First-principles data

Cr6PdPtN2 (Fm-3m), +4.5% shear strain between [001] and [110] / optB88-vdW / electronic density of states near the Fermi level (within about 0.2 eV) 1.400 states/eV per atom / largest single-site spin moment (m_max) 0.002 μB
monoclinic WAs2 (C2/m), under uniaxial strain of +1% in the [010] direction / PBEsol / electronic density of states near the Fermi level (within about 0.2 eV) 0.388 states/eV per atom / strain energy per atom 1.086 meV per atom / uniaxial stress (tension positive) 1.984 GPa
tetragonal Hf2Pd (I4/mmm) / PBEsol / V/N 18.8 Å3/atom [expt.: volume = 19.48 Å³/atom (diffraction)]
trigonal CoPdAu2In (P3m1) / r2SCAN (remark: not the ground state) / frequency of the lowest Γ-point optical mode (negative values denote imaginary frequencies) 78.30 cm⁻¹
rhombohedral CdHg3ZnSe5 (R3m) / PET-OMat-S (machine-learned potential) / V/N 29.2 Å3/atom
Ba2LiCu (P4/mmm) / HSE06 / electronic density of states near the Fermi level (within about 0.2 eV) 0.861 states/eV per atom
monoclinic CsK3Zn2Se4 (Cm) / PBEsol / electron effective mass m* 0.24 m0
trigonal Ti6O (P-31m), under uniaxial strain of +2.4% in the [0001] direction / r2SCAN-L / electronic density of states near the Fermi level (within about 0.2 eV) 0.794 states/eV per atom / strain energy per atom 6.274 meV per atom / uniaxial stress (tension positive) 5.466 GPa
rhombohedral Zn3S2Te (R3m) / PBEsol / frequency of the lowest Γ-point optical mode (negative values denote imaginary frequencies) 43.50 cm⁻¹ / orientation-averaged phonon thermal conductivity at 300 K 10.46 W/m·K / κ_lat ⊥ c at 300 K 11.50 W/m·K / c-axis κ_lat at 300 K 8.380 W/m·K / isotropic average of the lattice thermal conductivity tensor at 300 K in the absence of isotopic disorder 10.93 W/m·K
orthorhombic BaPdBi2 (Cmcm) / r2SCAN / V/N 31.2 Å3/atom
tetragonal Hf2GaSb3 (P-4m2) / LDA / electronic density of states near the Fermi level (within about 0.2 eV) 0.356 states/eV per atom
trigonal NaSnGaF6 (P3) / rVV10 / frequency of the lowest Γ-point optical mode (negative values denote imaginary frequencies) 71.71 cm⁻¹